Computed values

Q: What does DFT (PBE) give for trigonal CaSn₂Ge₂ (P3̄m1, trigonal)?
A: The calculated band gap is 0.00 eV.

Task: estimate the DFT (PBEsol) result for cubic YCu (Pm3̄m, cubic).
Answer: bulk modulus 78 GPa
In experiments on it, the bulk modulus is 70.5 GPa (single crystal, from single-crystal elastic constants).

Task: estimate the DFT (PBEsol) result for cubic Li₂AgAl (F4̄3m, cubic).
Answer: density of states within about 0.2 eV of the Fermi level 0.322 states/eV per atom, mean Fermi velocity 9.990 10⁵ m/s, shear modulus (Hill average) 30.75 GPa, Young's modulus (Hill average) 77.95 GPa, elastic constant C11 74.19 GPa and elastic constant C12 46.72 GPa

Task: estimate the GW (G0W0@PBE) result for antifluorite Be₂C.
Answer: calculated smallest direct gap 5.317 eV